Heusler SnTiPd$_{2}$ in Fm$\bar{3}$m by rVV10 => magnetic moment per atom 0.00 μ_B/atom
orthorhombic Ru$_{3}$Ba$_{4}$O$_{10}$ in Cmce by PBE0 => calculated band gap 2.40 eV
hexagonal La$_{5}$Ge$_{3}$ in P6$_{3}$/mcm by SCAN => magnetic moment per atom 0.36 μ_B/atom
cubic Hf3N4 in I-43d by revTPSS => formation energy -1.68 eV/atom
orthorhombic K$_{2}$O$_{2}$ in Cmce by revPBE => atomic volume 20.9 Å³ per atom [experiment: volume = 19.10 Å³/atom (diffraction)]
monoclinic NaSbS2 in C2/c, on the r2SCAN structure by r2SCAN with independent particles and HSE06's gap, where absorption reaches 1 per μm => calculated optical band gap energy 1.88 eV [experiment: optical gap = 1.73 eV (at room temperature, by diffuse reflectance, on a powder)]
Pt$_{2}$Er Laves phase by PBEsol => formation energy -1.12 eV/atom [experiment: formation enthalpy = -323.3 kJ/mol (powder, direct synthesis calorimetry)]
LuNi2B2C in I4/mmm by r2SCAN0 => magnetic moment per atom 0.08 μ_B/atom
rhombohedral BiTlTe$_{2}$ in R$\bar{3}$m, using the r2SCAN-rVV10 relaxed structure by HISS => calculated minimum direct band gap 0.75 eV
monoclinic ZnAs$_{2}$ by revTPSS => atomic volume 23.3 Å³ per atom [experiment: volume = 23.29 Å³/atom (diffraction)]
pyrite-type RuSe$_{2}$ by optB88-vdW => formation energy -0.42 eV/atom [experiment: formation enthalpy = -175.3 kJ/mol (298 K)]
rock-salt YSb by PBE0 => atomic volume 29.7 Å³ per atom [experiment: volume = 29.28 Å³/atom (diffraction)]
L12 Rh$_{3}$Hf by SCAN => atomic volume 14.7 Å³ per atom [experiment: volume = 14.96 Å³/atom (diffraction)]
triclinic Ta$_{2}$Tl$_{4}$S$_{11}$ in P$\bar{1}$, using the r2SCAN-rVV10 relaxed structure by mBJ => calculated band gap 1.80 eV
alpha-P$_{4}$S$_{3}$ by revPBE+D3 => unit cell dimension a 9.993 Å, lattice constant b 9.135 Å, c-axis lattice parameter 13.058 Å [experiment: a = 10.456, b = 9.548, c = 13.625 Å (diffraction, on the paper's own axes)]
Ba2ZnSi2O7 in C2/c, on the r2SCAN+rVV10 structure by r2SCAN (remark: of the electrons alone, at long wavelengths) => RI 1.74, optical birefringence 0.0238
c-BN by r2SCAN-L => formation energy -1.23 eV/atom [experiment: formation enthalpy = -266.1 kJ/mol (cubic (c-BN), 298 K)]
orthorhombic ZnYCsSe$_{3}$ in Cmcm by PBEsol => atomic volume 29.1 Å³ per atom [experiment: volume = 29.82 Å³/atom (153 K, diffraction)]
L12 TaRh3 in Pm-3m by r2SCAN+D3 => magnetic moment per atom 0.00 μ_B/atom
triclinic Al$_{3}$SrLiN$_{4}$ in P$\bar{1}$, using the r²SCAN-relaxed structure by HLE17 => calculated band gap 3.70 eV [experiment: optical gap = 4.7 eV]
stannite SnCoCu$_{2}$S$_{4}$, using the r²SCAN-relaxed structure by HISS => calculated minimum direct band gap 2.00 eV
C15 HfV2 in Fd-3m by r2SCAN+D3 => magnetic moment per atom 0.26 μ_B/atom
monoclinic Zn$_{2}$P$_{2}$S$_{6}$ in C2/m, using the r2SCAN-rVV10 relaxed structure by an optimally tuned hybrid with spin-orbit coupling => calculated minimum direct band gap 4.00 eV
monoclinic Ca$_{4}$LaO$_{10}$B$_{3}$ in Cm by MS2 => formation energy -3.04 eV/atom
CeRu4Sb12 in Im-3 by HSEsol => formation energy -0.52 eV/atom
monoclinic NaSb in P2$_{1}$/c, using the r2SCAN-rVV10 relaxed structure by DD-r2SCANH with spin-orbit coupling => calculated band gap 1.06 eV [experiment: band gap = 0.8 eV (monoclinic, approximate)]
rock-salt RbBr in Fm-3m by BEEF-vdW => elastic stiffness constant C$_{33}$ 28.5 GPa, elastic stiffness constant C$_{44}$ 4.1 GPa, elastic stiffness constant C$_{66}$ 4.1 GPa [experiment: C44 = 3.802 GPa (fcc, single crystal, 300 K, adiabatic, ultrasonic)]
orthorhombic PdSe$_{2}$ in Pbca by PBEsol => atomic volume 19.4 Å³ per atom [experiment: volume = 21.20 Å³/atom (diffraction)]
hexagonal InSc$_{3}$ by PBE+D3 => unit cell dimension a 6.322 Å, c-axis lattice parameter 5.142 Å [experiment: a = 6.421, c = 5.183 Å (diffraction)]
CuFeS2 in I-42d by r2SCAN+D4 => longitudinal sound speed 5.32 km/s, shear wave velocity 2.48 km/s, T$_{D}$ 317 K [experiment: longitudinal speed of sound = 4.72 km/s (tetragonal chalcopyrite, ceramic, 300 K, ultrasonic 5 MHz transducer), transverse speed of sound = 2.536 km/s (tetragonal chalcopyrite, ceramic, 300 K, ultrasonic 5 MHz transducer), Debye temperature = 294 K (chalcopyrite)]
GaP by PBE+D3 => electronic dielectric constant 10.4 [experiment: electronic permittivity = 9.11 (cubic)]
tetragonal Heusler SnFeRh$_{2}$ by BLYP => unit cell dimension a 4.225 Å, c-axis lattice parameter 7.192 Å [experiment: a = 4.15, c = 6.912 Å (tetragonally distorted Heusler, 293 K)]